Calculations on Cd4SSe3 (I-42m) with HSE06 hybrid DFT yield a calculated direct gap E_g,dir of 1.615 eV.
Calculations on RbBrF (I4/mmm) (on the lattice of RbIF) with HSE06 hybrid DFT yield a calculated direct gap E_g,dir of 3.564 eV.
Calculations on YSeO3F (P2_1/m, no. 11) with GW (G₀W₀@r2SCAN) yield a calculated direct gap E_g,dir of 6.766 eV.
With HSE06 hybrid DFT, we obtain for ZnCuAgSiSe4 (I-4, no. 82) a calculated direct gap E_g,dir of 1.922 eV and a hole effective mass (harmonic mean over directions) of 0.389 m_e.
With HSE06 hybrid DFT, we obtain for SnSc2MgN4 (I-42m, no. 121) a calculated direct gap E_g,dir of 3.697 eV.
Calculations on AlSiP (R3m, no. 160) with HSE06 hybrid DFT yield a calculated direct gap E_g,dir of 2.633 eV.
With r2SCAN+rVV10, we obtain for Cs2TeCl4I2 (I4/mmm) (at 4.5 GPa) a calculated direct gap E_g,dir of 1.857 eV.
With HISS, we obtain for Al2GaInO6 (R-3, no. 148) (uniaxial [0001] strain of -0.5%) a calculated direct gap E_g,dir of 6.355 eV.
With DFT-LDA, we obtain for AlBAs2 (P-4m2, no. 115) a calculated direct gap E_g,dir of 0.684 eV.
Calculations on InGaAs2 (Pmn21) with r2SCAN meta-GGA yield a calculated direct gap E_g,dir of 0.300 eV. Experimentally, Ga0.5In0.5As (alloy, F-43m) has a band gap of 0.81 eV.
With HSE06 hybrid DFT, we obtain for InGa3Sb4 (R3m) a calculated direct gap E_g,dir of 0.359 eV and a hole effective mass (harmonic mean over directions) of 0.068 m_e. Measurements on Ga0.75In0.25Sb (alloy, F-43m) find a band gap of 0.5 eV (polycrystal, 300 K, electrical and optical).
With DFT-LDA, we obtain for TiZr3SSe7 (P3m1) (+0.5% biaxial strain in the (0001) plane) (remark: doubtful: the gap is so narrow that the bands may be crossed or inverted) a calculated direct gap E_g,dir of 0.180 eV.
With HSE06 hybrid DFT, we obtain for Al2InSbAs2 (Cm, no. 8) a calculated direct gap E_g,dir of 1.519 eV.
With HSE06 hybrid DFT, we obtain for Cd4SeTe3 (Pm, no. 6) (biaxially strained by -1.5% in the (001) plane, cell otherwise fixed) a calculated direct gap E_g,dir of 1.357 eV, an E(ε) − E(0) of 4.617 meV/atom and an avg. in-plane stress (+ = tension) of -1.508 GPa.
Calculations on Sc2RbCl7 (Cmmm, no. 65) (biaxially strained by -1.5% in the (001) plane) with r2SCAN meta-GGA yield a calculated direct gap E_g,dir of 2.866 eV.
Calculations on Ra3SrO4 (Cmmm) with HSE06 hybrid DFT yield a calculated direct gap E_g,dir of 3.113 eV.
With HISS, we obtain for Ga5C3N (P6_3mc, no. 186) (in the Al5C3N lattice) a calculated direct gap E_g,dir of 2.256 eV.
With GLLB-SC, we obtain for Li2GeSe2Te (Imm2, no. 44) (biaxially strained by +3% in the (001) plane) a calculated direct gap E_g,dir of 1.874 eV.
Calculations on BiGaO4 (Cmmm, no. 65) (+2.25% [100]/[001] shear strain) with HISS yield a calculated direct gap E_g,dir of 2.406 eV, an E(ε) − E(0) of 1.368 meV/atom and a shearing stress (τ) of 1.719 GPa.
Calculations on SnAgBaNaS4 (I-4, no. 82) (pressure: 1 GPa) with DD-PBE0+SOC yield a calculated direct gap E_g,dir of 3.024 eV.
With HSE06 hybrid DFT, we obtain for Pt2ZnBaO6 (Amm2, no. 38) a calculated direct gap E_g,dir of 2.551 eV.
With r2SCAN+rVV10, we obtain for BTeF (P3m1, no. 156) a calculated direct gap E_g,dir of 2.864 eV.
With HSE06+D3(BJ), we obtain for BiMgSbF12 (P1, no. 1) (biaxially strained by +1.5% in the (001) plane) a calculated direct gap E_g,dir of 5.261 eV, an E(ε) − E(0) of 1.041 meV/atom and an avg. in-plane stress (+ = tension) of 0.798 GPa.
Calculations on Ti2Pt2GeSi (P-4m2) (+2.4% biaxial strain in the (001) plane) with mTASK yield a calculated direct gap E_g,dir of 1.366 eV.
With HSE06 hybrid DFT, we obtain for BiCuS2 (I-42d, no. 122) a calculated direct gap E_g,dir of 1.508 eV. As measured, BiCuS2 (Pnma) has a band gap of 1.65 eV.
Calculations on rocksalt CsF (uniaxial [001] strain of -0.8%) with DFT (PBEsol) yield a calculated direct gap E_g,dir of 5.581 eV.
With HSE06 hybrid DFT, we obtain for Pb2SrBa3S8 (C2, no. 5) a calculated direct gap E_g,dir of 2.650 eV, a hole effective mass (harmonic mean over directions) of 0.743 m_e, a Voigt–Reuss–Hill shear modulus of 14.49 GPa, a Hill-averaged Young's modulus of 37.23 GPa, a ν_VRH of 0.285 and a polycrystalline P-wave velocity of 3.246 km/s.
Calculations on Mg2SeTe (P3m1) with HSE06 hybrid DFT yield a calculated direct gap E_g,dir of 2.631 eV.
With r2SCAN+D3(BJ), we obtain for RaMgPH (P3m1) (-0.5% biaxial strain in the (0001) plane) a calculated direct gap E_g,dir of 2.711 eV.
Calculations on α-cristobalite SiO2 (P4_12_12, no. 92) (uniaxial [001] strain of +3%) with DFT (PBEsol) yield a calculated direct gap E_g,dir of 5.557 eV. Measurements on unstrained SiO2 (P42/mnm) find an optical gap of 8.75 eV (single crystal, 290 K, optical absorption threshold).
With GW (G₀W₀@r2SCAN), we obtain for TaRbF6 (Fm-3m, no. 225) a calculated direct gap E_g,dir of 11.41 eV.
With HSE06 hybrid DFT, we obtain for AlNaCs2F6 (Fm-3m, no. 225) a calculated direct gap E_g,dir of 9.056 eV.